Compound & Space group & Case & Method & Remark & Result & measured \\
\hline
monoclinic aluminium oxide (Al2O3) & P21/c, #14 & - & r2SCAN+D3(BJ)-ATM & - & volume 9 Å3/atom & Al2O3 (R-3c): volume 8.47 Å³/atom (diffraction) \\
orthorhombic AlGa3Sc2N6 & Cmmm, #65 & (0 1 0) facet, 12.8 Å thick film & r2SCAN meta-GGA & - & calculated lowest direct bandgap 0.786 eV & - \\
eta2-AlCu & C2/m & Pd substituting for Cu (site 2 of 3), 1 in 15 & DFT (PBEsol) & - & substitutional energy -1.3 eV & - \\
wurtzite beryllia & P63mc, #186 & P(O) center, 4.17% P doping & HSE06 hybrid DFT & - & calculated widest gap in the density of states around EF 4.987 eV; calculated HOMO-LUMO energy gap ΔEHL 1.129 eV; net spin magnetization integrated over the cell 1 μ_B; max. atomic spin moment ms 0.341 μ_B & undoped BeO (wurtzite, P63mc): band gap 10.6 eV \\
tetragonal Mn2PtNi5La4Si8 & I-42m, #121 & - & HSE06 hybrid DFT & - & net magnetic moment μ 0.4 Bohr magnetons per atom & - \\
HfS & I41md & (100) surface, 11.8 Å film & HSE06 hybrid DFT & - & electron affinity 4.0 eV & - \\
Hf2Ga2Al & Fdd2 & - & PET-OMAD-S (machine-learned potential) & without LO-TO splitting & maximum zone-center phonon frequency (no LO-TO splitting) 351 cm^-1 & - \\
NbMn2 & P63/mmc & (10-10) surface, 12.4 Å film & r2SCAN meta-GGA & doubtful: it includes the strain energy of another functional's geometry & surface energy γ 3.1 J m⁻² & - \\